DFT results

| compound | space group | case | expt. | functional | remark | result |
|---|---|---|---|---|---|---|
| Mo<sub>2</sub>S<sub>3</sub>Te | - | two-dimensional crystal | - | WC | - | EA 4.01 eV |
| (11-20)-oriented trigonal Mg<sub>3</sub>O<sub>2</sub>Se surface | P-3m1, #164 | 8.3 Å slab | - | PBE | - | valence band maximum below the vacuum level 4.07 eV |
| tetragonal gallium aluminum phosphide GaAl<sub>4</sub>P<sub>5</sub> | I-4, #82 | - | - | MS2 | - | computed direct gap E<sub>g</sub>,dir 2.428 eV |
| trigonal indium aluminum nitride InAlN<sub>2</sub> | P3m1, #156 | neutral vacant In site (Va<sub>In</sub>) (site 1 of 3), supercell size: 36 atoms, reference: pure elements | - | PBEsol | - | defect formation enthalpy ΔH<sub>f</sub> 5.93 eV |
| tetragonal rubidium gold oxide RbAuO | I4/mmm, #139 | - | - | PBEsol | - | unit-cell edge length a 9.874 Å; unit cell dimension c 5.800 Å; crystallographic density D<sub>x</sub> 7.011 g/cm3; ⟨d<sub>NN</sub>⟩ 2.293 Å; smallest interatomic separation 2.026 Å |
| InAl3O6 | R3 | neutral Al vacancy (site 2 of 3), 40-atom cell | - | PBEsol | - | net μ<sub>spin</sub> per cell 2.999 Bohr magnetons; largest on-site spin moment 0.301 Bohr magnetons |
| (110)-oriented tetragonal Mn-Co-Ni compound Mn<sub>2</sub>CoNi surface | P4/mmm, #123 | 8.1 Å slab | - | BLYP | - | density of states within about 0.2 eV of the Fermi energy 1.130 states/eV per atom; spin polarisation in the vicinity of the Fermi level 39.10 %; largest on-site spin moment 3.456 Bohr magnetons |
| (110)-oriented β-NiAl surface | - | 4.0 Å slab | - | PET-OMat-S (machine-learned potential) | - | surface energy 1.60 J/m^2 |
| (110)-oriented B33 ZrNi surface | - | 6.3 Å slab | bulk ZrNi (CrB type, Cmcm): band gap 0 eV (a metal, no gap) | PBE | - | computed energy band gap 0.00 eV |
| monoclinic Ta-Nb-Al compound TaNbAl<sub>6</sub> | C2/m, #12 | - | - | PBEsol | - | density of states within about 0.2 eV of the Fermi energy 0.140 states/eV per atom; Hill shear modulus 110.2 GPa; VRH Young's modulus 260.6 GPa |
| rhombohedral indium gallium nitride InGa<sub>5</sub>N<sub>6</sub> | R3, #146 | - | - | PET-MAD-S 1.6+D3(BJ) (machine-learned potential) | - | ΔE<sub>f</sub> -0.61 eV/atom |
| cubic Ag<sub>4</sub>BrCl<sub>3</sub> | Pm-3m, #221 | - | - | PBE | - | crystallographic density D<sub>x</sub> 5.615 g/cm3; ⟨d<sub>NN</sub>⟩ 2.837 Å; unit-cell edge length a 5.674 Å; average distance from Cl to its 6 nearest neighbors 2.837 Å; average distance from Br to its 6 nearest neighbors 2.837 Å |
| monoclinic Bi<sub>4</sub>S<sub>3</sub>Te<sub>3</sub> | C2/m, #12 | two-dimensional crystal, 1 ML | bulk Bi2Te1.5S1.5 (alloy, R-3m): band gap 0.2 eV (ARPES at 10-80 K) | LDA | - | computed energy band gap 0.46 eV |
| trigonal Ge<sub>3</sub>Si | P3m1, #156 | - | - | PBE | - | unit-cell edge length a 4.014 Å; unit cell dimension c 13.17 Å |
| orthorhombic yttrium scandium indium nitride YSc<sub>3</sub>In<sub>2</sub>N<sub>6</sub> | Pmm2, #25 | neutral native N interstitial (N<sub>i</sub>), 24-atom supercell | - | PBE | - | largest displacement of a host atom 0.461 Å |
| monoclinic Fe-Ni compound FeNi<sub>4</sub> | C2/m, #12 | Ni-site Pt (Pt<sub>Ni</sub>), 1 in every 24 substituted | - | r2SCAN | - | density of states within about 0.4 eV of the Fermi energy 0.940 states/eV per atom; spin polarisation in the vicinity of the Fermi level -69.58 %; net μ<sub>spin</sub> per cell 35.34 Bohr magnetons; largest on-site spin moment 3.156 Bohr magnetons |
| awaruite (FeNi<sub>3</sub>) | - | - | C11 250.8 GPa (rectangular parallelepiped resonance), C12 148 GPa (298 K) | PBEsol | - | density of states within about 0.4 eV of the Fermi energy 0.848 states/eV per atom; spin polarisation in the vicinity of the Fermi level -57.78 %; Hill shear modulus 113.2 GPa; VRH Young's modulus 291.4 GPa; C<sub>11</sub> 323.2 GPa; C<sub>12</sub> 180.6 GPa |
| Bi<sub>2</sub>Sb<sub>2</sub>SeTe<sub>5</sub> | - | neutral Te-on-Bi antisite (Te<sub>Bi</sub>) in a sheet, 20-atom supercell | - | HSE06 | doubtful | net μ<sub>spin</sub> per cell 0.500 Bohr magnetons; largest on-site spin moment 0.145 Bohr magnetons |
| tetragonal Th<sub>4</sub>O<sub>4</sub>SeS<sub>3</sub> | I4mm, #107 | - | - | r2SCAN | - | one-third of the trace of the high-frequency dielectric tensor 6.897; n<sub>∞</sub> (orientational average) 2.626 |
| trigonal vanadium niobium carbide V<sub>2</sub>NbC<sub>3</sub> | P-3m1, #164 | - | - | PBEsol | - | density of states within about 0.4 eV of the Fermi energy 0.522 states/eV per atom |
| lime (CaO) | - | (110)-oriented surface, 5.1 Å slab | CaO (Fm-3m): mean surface energy 1.31 J/m² (298 K, surface enthalpy) | PBE+D3(BJ) | doubtful: it includes the strain energy of another functional's geometry | surface energy 1.97 J/m^2 |
| Cd2AsBr | P3m1, no. 156 | neutral As_{Cd} (4-fold site), 36-atom supercell, elemental reference states | - | PBE | doubtful: it includes the strain energy of another functional's geometry | defect formation enthalpy ΔH<sub>f</sub> 0.84 eV |
| orthorhombic hafnium zirconium nitride Hf<sub>2</sub>Zr<sub>3</sub>N<sub>5</sub> | Immm, #71 | - | - | revPBE | - | density of states within about 0.4 eV of the Fermi energy 0.313 states/eV per atom |
| rock-salt LaTe | - | La-site Y (Y<sub>La</sub>), 1 in every 16 substituted | - | PBE | - | density of states within about 0.4 eV of the Fermi energy 0.735 states/eV per atom |